Calculated properties

Ga2PdPtTi2 in P-6m2, hexagonal; DFT (PBEsol); ρ(300 K) 26.8 μΩ-cm
Al6AsBSb6 in R3m, rhombohedral; HSE06 hybrid DFT (remark: doubtful: the gap is so narrow that the bands may be inverted); electron effective mass 0.09 m_e
LiO in P4_2/mnm, tetragonal, at p = 5 GPa; MACE-MPA-0+D3(BJ) (machine-learned potential); cell volume per atom 8.9 Å^3/atom [measured: LiO (P63/mmc) at ambient pressure: volume 8.47 Å³/atom (diffraction)]
AlLi3 in Fm-3m, cubic; r2SCAN meta-GGA; lowest zone-center optical phonon frequency (negative if imaginary) 245.9 1/cm
IrTi in Cmmm, orthorhombic; GAM; density of states within about 0.2 eV of the Fermi energy 0.860 states/eV per atom; Fermi-surface average of v_F 3.594 10⁵ m/s; polycrystalline shear modulus in the Voigt-Reuss-Hill approximation 100.5 GPa; E_VRH 260.2 GPa; Hill-averaged Poisson ratio 0.295; isotropic aggregate V_P 5.085 km s⁻¹
Br3CsGa in C2/m, monoclinic; PET-OMat-S (machine-learned potential); polycrystalline shear modulus in the Voigt-Reuss-Hill approximation 2.30 GPa; E_VRH 6.04 GPa; Hill-averaged Poisson ratio 0.312; isotropic aggregate V_P 1.577 km s⁻¹; polycrystalline shear wave velocity 0.824 km s⁻¹; Debye temperature from elastic wave velocities 78.12 K
AgAuLaMg in R3m, rhombohedral; DFT (PBEsol); C13 53.09 GPa; C33 75.20 GPa; C44 29.53 GPa; direction-averaged ω_p 4.999 eV; free-carrier plasma energy in the ab plane 5.530 eV; c-axis unscreened plasma energy 3.718 eV
TaBiO5 in C2/c; HSE06 hybrid DFT; calculated electronic band gap 2.70 eV